crystal & symmetry & case & functional & remark & result & observed \\
\hline
Pb2Cd2S3Te(010) surface & Cm & 6.1 Å thick layer & GAM & - & ionization potential 5.0 eV & - \\
CaLa3InSnGe4 & Pm & - & MS2 & doubtful: it includes the strain energy of another functional's geometry & formation energy -0.8 eV/atom & - \\
CoIn(10-11) surface & P6/mmm & 10.4 Å thick layer & PBEsol & - & surface energy 1.5 J/m2 & - \\
BaNb6AgO9 & I212121 & large pair separation & HSE06 & - & density of states within about 0.4 eV of the Fermi level 0.241 states/eV per atom & - \\
Mo4BSi(101) surface & P4/mcc & 5.5 Å thick layer & HSE06 & - & work function 4.2 eV & - \\
IrSnSe4 & C2/m & - & LDA & doubtful: it includes the strain energy of another functional's geometry & formation energy -0.3 eV/atom & - \\
SrLa4Se5(110) surface & I4/mmm & 12.1 Å thick layer & r²SCAN+rVV10+SOC & - & density of states within about 0.2 eV of the Fermi level 0.548 states/eV per atom & - \\
InGa3Al2P6 & C222 & B on the Al site (BAl), site fraction 1/4 & r²SCAN-L & - & calculated widest gap near the Fermi level 1.431 eV; calculated gap between filled and empty levels 1.431 eV & - \\
BaMnAl3 & Pm-3m & - & PBEsol+DMFT & - & largest lasting moment of a d shell in the paramagnet 0.334 μB; largest instantaneous moment of a d shell 1.940 μB; mass enhancement of the quasiparticles 1.244 & - \\
Bi2SSe2 & - & neutral Se vacancy (3-fold site) in a sheet, 35-atom cell, from the pure elements & PBEsol & - & formation energy 1.4 eV & - \\
LaAg3Zn2 & P6/mmm & neutral missing La atom (VLa), 36-atom cell, μ_i = μ_i(pure element) & LDA & doubtful: it includes the strain energy of another functional's geometry & formation energy 3.0 eV & - \\
HfNiP & P-6m2 & Al on the Ni site (AlNi), site fraction 1/12 & MS1 & - & density of states within about 0.4 eV of the Fermi level 0.432 states/eV per atom & - \\
chalcopyrite zinc germanium arsenide & - & Si on the Ge site (SiGe), site fraction 1/10 & evGW0@r²SCAN & - & calculated widest gap near the Fermi level 1.191 eV; calculated gap between filled and empty levels 1.191 eV & undoped ZnGeAs2 (I-42d): band gap 1.15 eV \\
MgNi2Al & Fm-3m & neutral C interstitial, 32-atom cell, from the pure elements & r²SCAN-L & doubtful: it includes the strain energy of another functional's geometry & formation energy 2.2 eV & - \\
YRu4Sn6 & I-42m & Bi on the Sn site (BiSn) (site 1 of 2), site fraction 1/18 & PBEsol & - & substitution energy 0.4 eV & - \\
VSiO3(001) surface & C2/c & 7.4 Å thick layer & PBEsol+DMFT & not the ground state & largest lasting moment of a d shell in the paramagnet 2.949 μB; largest instantaneous moment of a d shell 3.021 μB & - \\